Calculated properties

Compound  Symmetry  Case  Functional  Volume [Å³/atom]  experimental value
tin(II) bromide (SnBr2)  Pnma  -3% uniaxial strain along [001]  LDA  28.7  -
Ti2S (titanium sulfide)  P63/mmc  -  LDA  15.2  Ti2S (Pnnm): volume 14.72 Å³/atom (diffraction)
β-diniobium carbide  -  at 9 GPa  PBEsol  13.3  -
NbRh  Pmma  -  r2SCAN  15.6  NbRh (P4/mmm): volume 15.38 Å³/atom (diffraction)
Zr4Co3NiSi4 (zirconium cobalt nickel silicide)  I-42m  +0.5% biaxial strain in the (001) plane  PBEsol  16.0  -
CsCl-type magnesium oxide  -  at 8 GPa  PBEsol  8.7  MgO (Fm-3m) at ambient pressure: volume 9.35 Å³/atom (300 K, diffraction)
Ga6PAs5  Cm  -1% biaxial strain in the (010) plane  GFN1-xTB (tight binding)  23.5  -
Sc8ZrN6  R-3  -  HSE12s  14.1  -
intermetallic Ag8Pb  I4/mmm  -  r²SCAN+SOC  18.4  -
MgCdS2 (magnesium cadmium sulfide)  P3m1  -  LDA  23.2  -
A15 Mo3Ge  Pm-3n  at 1.5 GPa  PBEsol  14.7  -
Mg4HgPbSe4Te2  Cm  -3% biaxial strain in the (010) plane  CHGNet 0.3.0 (machine-learned potential)  30.7  -